[r²SCAN] monoclinic Mg2O3Zn [C2/c]: cell length a = 5.179 Å, cell parameter along the b axis = 8.957 Å, lattice parameter c = 5.183 Å, theoretical density = 4.751 g/cm3, average nearest-neighbor distance ⟨dNN⟩ = 2.098 Å, lattice angle β of the conventional cell = 109.6 °
[PET-OMAD-S (machine-learned potential)] AlB2-type B2Ta [P6/mmm]: volume per atom = 9.0 Å3/atom; vs lab value: volume = 8.81 Å³/atom (diffraction)
[N12] MgMn4Sn [F-43m]: ΔEf = 0.06 eV/atom
[r²SCAN] rhombohedral Mg3Te7Zn4 [R3m]: calculated Eg = 1.87 eV
[r²SCAN] hexagonal AgAuCs2Te2 [P-6m2], +0.5% uniaxial strain along [0001]: mean lateral strain ε_lat = -0.057 %
[HSE] InGa4PAs4 [R3m], at 1 GPa: lowest optical-branch frequency at the BZ center (negative for an imaginary mode) = 40.67 cm⁻¹
[optB88-vdW] BaAu2SnTe2Se2 [C2]: harmonic mean of the directional hole effective masses = 0.666 m₀
[PET-MAD-S 1.6 (machine-learned potential)] Mg3Pt2ZnGa3 [P-62m]: K0 = 89 GPa
[r²SCAN] monoclinic Ag4InS8Y3 [C2/m]: effective mass of electrons = 0.32 m₀
[r2SCAN+SOC] orthorhombic AlAuTiZn [Pmmm]: volume per atom = 15.5 Å3/atom
[LDA] tetragonal As4GaIn3 [P-4m2], +1.5% biaxial strain in the (110) plane: lowest optical-branch frequency at the BZ center (negative for an imaginary mode) = 47.34 cm⁻¹
[GGA-PBEsol] bcc W: volume per atom = 15.7 Å3/atom; vs lab value: volume = 15.85 Å³/atom (diffraction)
[r²SCAN] hexagonal BrFr6ISe2 [P-6m2], -1% biaxial strain in the (0001) plane: direction-averaged optical dielectric constant = 3.168, n_avg (long-wavelength limit, mean over directions) = 1.780
[MACE-MPA-0 (machine-learned potential)] orthorhombic Mn2TaTi4V3 [Amm2]: K0 = 138 GPa
[GGA-PBEsol] SrPb5Te6 [C2/m], +4.5% biaxial strain in the (010) plane, other dimensions held (remark: doubtful): direction-averaged optical dielectric constant = 19.20, n_avg (long-wavelength limit, mean over directions) = 4.381
[GGA-PBEsol] tetragonal BaCu2S4Si [I-42m] (remark: without LO-TO splitting): top zone-centre optical mode = 511 cm⁻¹